Computed values

DFT (r2SCAN) run on TbAgOSe (No. 129) finished: volume = 18.4 Å³/atom
OFR2 run on MnFeSi2 (No. 4) finished: volume = 10.9 Å³/atom
hybrid DFT (HSE06) run on RaSn3O4 (P-62c) finished: volume = 20.4 Å³/atom
r2SCAN+rVV10 run on CuSi2P3 (No. 9) finished: volume = 17.7 Å³/atom
DFT (r2SCAN) run on Li2MnSnO4 (No. 7) finished: volume = 12.2 Å³/atom
r2SCANh run on Sc3GaO6 (No. 148) finished: volume = 11.3 Å³/atom
r2SCAN+rVV10 run on SrCl2·6H2O (No. 150) finished: volume = 10.3 Å³/atom [observed: volume = 10.78 Å³/atom (diffraction)]
r2SCAN+rVV10 run on thortveitite-type Ca2As2O7 finished: volume = 14.2 Å³/atom